| Crystal | Symmetry | Case | Functional | Remark | Result | measured |
|---|---|---|---|---|---|---|
| scheelite-type SrMoO4 | I41/a | - | BLYP | - | E_form -2.7 eV per atom | formation enthalpy = -1549.3 kJ/mol (tetragonal, 298 K) |
| Ga4SnSe7 | Pc | - | GGA-PBEsol | - | cell volume per atom 26 Å^3/atom | volume = 26.25 Å³/atom (293 K, diffraction) |
| dimorphite (As4S3) | Pnma | - | vdW-DF2 | - | B0 9 GPa | bulk modulus = 17 GPa (dimorphite, isothermal, static compression) |
| Ba9SrTi10O30 | P4 | - | PBE+D3 | - | E_form -3.2 eV per atom | - |
| zinc-blende gallium nitride | - | - | OFR2 | - | cell volume per atom 11 Å^3/atom | GaN (P63mc): volume = 11.52 Å³/atom (diffraction) |
| sodium trititanate | P21/m | on the r2SCAN structure | r2SCANh | - | computed lowest direct bandgap 4.50 eV | optical gap = 3.7 eV (pristine, undoped, UV-vis diffuse reflectance) |
| Mg3Al2Si3O12 | Ia-3d | - | r2SCAN0 | the highest of several | Γ-point LO phonon wavenumber 1092 cm^-1 | - |
| tetragonal dimanganese boride | - | - | GGA-PBE | - | unit cell dimension a 5.064 Å; c-axis lattice parameter 4.151 Å | a = 5.15, c = 4.21 Å (CuAl2 type (C16)) |